PaO2 (Fm-3m): theory against experiment

### Density
| source | value | notes |
|---|---|---|
| DFT-PBE | 10.77 g/cm³ | calculated |
| DFT-r2SCAN | 10.87 g/cm³ | calculated |
| DFT-PBEsol | 11.14 g/cm³ | calculated |
| experiment | 10.45 g/cm³ | fluorite |

### Lattice constant a
| source | value | notes |
|---|---|---|
| DFT-r2SCAN | 5.437 Å | calculated |
| DFT-PBEsol | 5.392 Å | calculated |
| experiment | 5.505 Å | - |
| experiment | 5.51 Å | CaF2 structure |

### Volume
| source | value | notes |
|---|---|---|
| SevenNet-l3i5 (machine-learned potential) | 13.63 Å³/atom | calculated |
| DFT-r2SCAN | 13.39 Å³/atom | calculated |
| MACE-MPA-0 (machine-learned potential) | 13.7 Å³/atom | calculated |
| r2SCAN+D4 | 13.32 Å³/atom | calculated |
| DFT-PBE | 13.52 Å³/atom | calculated |
| PET-OMat-S (machine-learned potential) | 13.57 Å³/atom | calculated |
| DFT-PBEsol | 13.06 Å³/atom | calculated |
| experiment | 14.00 Å³/atom | diffraction |
| experiment | 13.90 Å³/atom | diffraction |